First-principles data

Q: What does HSE06 give for ScZnKTe3 (Cmcm, No. 63)?
A: The calculated band gap is 1.8 eV.

Task: estimate the r²SCAN+rVV10 result for LiLu2Te3 (C2/m).
Answer: calculated band gap 0.0 eV

Q: What does r²SCAN give for Ta (R-3m)?
A: The calculated band gap is 0.0 eV.
Measurements on Ta (phase not stated) find a band gap of 0 eV (a metal, no gap).

Q: What does HSE06 give for Ti2PbCaO6 (Pmc21, No. 26)?
A: The calculated band gap is 3.4 eV.

Q: What does r²SCANh give for thallium molybdate (C2, No. 5)?
A: The calculated band gap is 4.2 eV.

Q: What does an optimally tuned hybrid with spin-orbit coupling give for PbAl2O7B2 (R32, No. 155)?
A: The calculated band gap is 7.2 eV.

Task: estimate the r²SCANh result for HgCu2SiTe2Se2 (Fmm2, No. 42).
Answer: calculated band gap 0.7 eV

Q: What does DD-r²SCANH with spin-orbit coupling give for Ga2GeS (I-42d)?
A: The calculated band gap is 1.5 eV.

Q: What does DD-RSH-CAM with spin-orbit coupling give for ScCu3Se3 (R-3, No. 148)?
A: The calculated band gap is 1.9 eV.

Q: What does r²SCAN give for Fe3Ni2 (P4/mmm)?
A: The calculated band gap is 0.0 eV.

Q: What does DD-r²SCANH with spin-orbit coupling give for In2Cu2SeS3 (C2, No. 5)?
A: The calculated band gap is 0.9 eV.
Experimentally, CuInSe0.5S1.5 (alloy, I-42d) has a band gap of 1.33 eV (film, 295 K, optical transmission).

Task: estimate the r²SCAN result for Sr3Pd2Au9 (Immm).
Answer: calculated band gap 0.0 eV